crystal  space group  expt.  method  result
AlFeKH<sub>6</sub>  Imma  -  hybrid DFT (HSE06)  calculated smallest direct band-gap energy E<sub>g</sub>,dir 2.74 eV
Ca<sub>2</sub>BaP<sub>2</sub>  P-3m1  -  hybrid DFT (HSE06)  calculated smallest direct band-gap energy E<sub>g</sub>,dir 2.25 eV; calculated band gap in the presence of spin-orbit coupling 2.16 eV
ThTe<sub>2</sub>Br<sub>2</sub>  C2/m  -  hybrid DFT (HSE06)  calculated smallest direct band-gap energy E<sub>g</sub>,dir 1.01 eV
In<sub>2</sub>TeS<sub>4</sub>  I4/m  -  hybrid DFT (HSE06)  calculated smallest direct band-gap energy E<sub>g</sub>,dir 2.71 eV; calculated band gap in the presence of spin-orbit coupling 2.42 eV
HfMoSb4  Cm  -  r2SCANh  calculated smallest direct band-gap energy E<sub>g</sub>,dir 0.08 eV; ρ 9.21 g/cc; formation energy ΔE<sub>cp</sub> relative to the most competing phases -8 meV atom⁻¹
tricadmium silicate  P-43m  -  hybrid DFT (HSE06)  calculated smallest direct band-gap energy E<sub>g</sub>,dir 2.62 eV
SnRu  P2<sub>1</sub>3  -  hybrid DFT (HSE06)  calculated smallest direct band-gap energy E<sub>g</sub>,dir 0.54 eV
Ba<sub>3</sub>Sb<sub>2</sub>O  Pbam  -  hybrid DFT (HSE06)  calculated smallest direct band-gap energy E<sub>g</sub>,dir 1.01 eV
calcium iron hydride  Fm-3m  -  hybrid DFT (HSE06)  calculated smallest direct band-gap energy E<sub>g</sub>,dir 3.93 eV
InCd<sub>2</sub>CuSe<sub>4</sub>  I-42m  InCd2CuSe4 (alloy, F-43m): band gap = 1.05 eV  hybrid DFT (HSE06)  calculated smallest direct band-gap energy E<sub>g</sub>,dir 1.04 eV
alpha-Ga4GeO8  C2/m  -  hybrid DFT (HSE06)  calculated smallest direct band-gap energy E<sub>g</sub>,dir 4.27 eV
YAlSe3  Pm  -  hybrid DFT (HSE06)  calculated smallest direct band-gap energy E<sub>g</sub>,dir 2.48 eV
InGeSe  R-3m  -  hybrid DFT (HSE06)  calculated smallest direct band-gap energy E<sub>g</sub>,dir 0.69 eV; calculated band gap in the presence of spin-orbit coupling 0.66 eV
magnesium metaborate  Pbcn  -  hybrid DFT (HSE06)  calculated smallest direct band-gap energy E<sub>g</sub>,dir 7.34 eV
BaTe<sub>2</sub>O<sub>6</sub>  Cmcm  -  hybrid DFT (HSE06)  calculated smallest direct band-gap energy E<sub>g</sub>,dir 3.97 eV
W<sub>2</sub>ScFeO<sub>8</sub>  P-1  -  r2SCAN+U  calculated smallest direct band-gap energy E<sub>g</sub>,dir 1.83 eV
ScBeCsSe<sub>3</sub>  Cmcm  -  hybrid DFT (HSE06)  calculated smallest direct band-gap energy E<sub>g</sub>,dir 2.63 eV
AlCaLiN<sub>2</sub>  P2<sub>1</sub>/c  -  hybrid DFT (HSE06)  calculated smallest direct band-gap energy E<sub>g</sub>,dir 4.04 eV
cadmium pyroarsenate  C2/c  -  hybrid DFT (HSE06)  calculated smallest direct band-gap energy E<sub>g</sub>,dir 4.02 eV; ρ 5.31 g/cc; formation energy ΔE<sub>cp</sub> relative to the most competing phases -5 meV atom⁻¹
ZnCrO(PO4)  C2/c  -  hybrid DFT (HSE06)  calculated smallest direct band-gap energy E<sub>g</sub>,dir 4.31 eV; ρ 4.21 g/cc; formation energy ΔE<sub>cp</sub> relative to the most competing phases 61 meV atom⁻¹
TaCu<sub>2</sub>NaS<sub>4</sub>  Ama2  -  r2SCANh  calculated smallest direct band-gap energy E<sub>g</sub>,dir 2.90 eV; ρ 3.94 g/cc; formation energy ΔE<sub>cp</sub> relative to the most competing phases 30 meV atom⁻¹
FeCuO<sub>3</sub>  R-3  -  r2SCAN+U  calculated smallest direct band-gap energy E<sub>g</sub>,dir 0.78 eV
Be<sub>2</sub>MgTe<sub>3</sub>  Cc  -  hybrid DFT (HSE06)  calculated smallest direct band-gap energy E<sub>g</sub>,dir 3.10 eV; calculated band gap in the presence of spin-orbit coupling 2.47 eV
NaCuO  I4/mmm  -  hybrid DFT (HSE06)  calculated smallest direct band-gap energy E<sub>g</sub>,dir 2.82 eV